With DFT (PBEsol), we obtain for ferroelectric LiTaO3 [R3c] (+2% uniaxial strain along [11-20]) an average strain perpendicular to the loading direction of -0.374 %. With DFT (PBEsol), we obtain for LaB2C2 [P4/mbm] (+1% axial strain in the [110] direction) a lattice parameter a of 5.401 Å, a c lattice constant of 3.905 Å, a D_calc of 5.381 g/cm³, a mean nearest-neighbour (NN) spacing of 1.791 Å, a shortest La–neighbor distance in the first coordination shell of 2.806 Å and a maximum first-shell La–neighbour separation r_max of 2.871 Å. In the lab, unstrained LaB2C2 (P4/mbm) shows a = 5.402, c = 3.959 Å (diffraction). With r2SCAN+D3(BJ), we obtain for Se [Pbam] a density of states N(E) averaged over approximately EF ± 0.2 eV of 0.448 states/eV per atom. With PW91, we obtain for PdNi3GeSi3 [Pm] ((100)-plane biaxial strain: -1.5%) a density of states N(E) averaged over approximately EF ± 0.2 eV of 0.269 states/eV per atom.